{"compound": "SrCO3", "space_group": "R3m", "method": "MACE-MPA-0 (machine-learned potential)", "mean atomic volume [Å³ per atom]": 14, "lab value": "SrCO3 (Pnma): volume = 12.76 Å³/atom (diffraction)"}
{"compound": "Ni5Sn", "space_group": "Cmmm", "method": "HISS", "mean atomic volume [Å³ per atom]": 12}